Simulation summary

(111)-oriented bcc potassium surface, 7.6 Å thick film | RPBE (remark: doubtful: it includes the strain energy of another functional's geometry) | surface energy: 0.11 J/m^2; vs experimental value: K (bcc, Im-3m): mean surface energy = 0.149 J/m²
rhombohedral BiSbSTe₂ (R3m), two-dimensional (2D) nanosheet, 2-layer-thick film | PBE+D3 (remark: doubtful) | E_vac − E_VBM: 5.83 eV
cubic Laves phase SrPd₂ (Fd3̄m), neutral Sr vacancy (V_Sr), Pd-rich environment, 24 atoms per supercell | PET-OMat-S (machine-learned potential) | E_f: -0.33 eV
Li6VPO8 (Pm) | r2SCAN+rVV10 (remark: doubtful) | m_h* (harmonic average over directions): 3.037 mₑ
silicon-III, substitutional Ga dopant (Ga_Si), 1-in-32 replacement | MS2 | calculated E_LUMO − E_HOMO: 0.000 eV
NiWO4 (P2/c), (001) surface, 9.8 Å film | HSEsol (remark: not the ground state) | net spin moment: 0.33 Bohr magnetons per atom
Co5Ag2 (C2/m) | DFT-LDA | net spin moment: 1.16 Bohr magnetons per atom
(110)-oriented zinc-blende boron phosphide surface (F4̄3m), 6.4 Å thick film | GGA-PBEsol | surface energy: 2.19 J/m^2
(111)-oriented vacancy-ordered double perovskite cesium hexachlorostannate surface (Fm3̄m), 18.6 Å thick film | PBEsol+D3(BJ) | calculated smallest direct gap: 2.755 eV; vs experimental value: bulk Cs2SnCl6 (cubic vacancy-ordered double perovskite, Fm-3m): optical gap = 3.97 eV (powder, UV-visible reflectance/absorption)
gallium nitride, (110)-oriented film, thickness: approx. 8 Å | GGA-PBEsol | E_vac − E_CBM: 4.12 eV
(101)-oriented tetragonal NaGaTe₂ surface (I4/mcm), 15.5 Å thick film | HSE06@PBE | calculated band-gap energy: 1.22 eV
Pt3In5Ga (I-4m2) | AM05 (remark: doubtful: it includes the strain energy of another functional's geometry) | formation energy: -0.40 eV atom⁻¹
Ni₂Ga₂S₄BrCl₃, two-dimensional (2D) nanosheet | GGA-PBEsol | work function Φ: 5.66 eV
ZrSnS2Se2 (Pm), neutral Se vacancy (next to 2 Sn and 1 Zr), 24-atom cell | PBE+D3(BJ) | average outward displacement of the defect's nearest neighbors: 0.165 angstrom | largest host-atom relaxation distance: 0.312 angstrom
monoclinic InGa₃N₂As₂ (Pm) | GGA-PBEsol | mean nearest-neighbour (NN) distance of indium for a coordination number of 2: 2.176 angstrom | mean nearest-neighbour (NN) distance of gallium for a coordination number of 2: 2.024 angstrom
monoclinic Ge₂SiC₃ (Cm) | GGA-PBE | VRH shear modulus G: 135.4 GPa | Young's modulus E in the Hill approximation: 322.0 GPa | ν_H: 0.189 | Vickers hardness predicted by an empirical model: 20.45 GPa | aggregate compressional wave velocity V_P: 8.525 km/s | transverse elastic wave velocity in the polycrystal: 5.280 km/s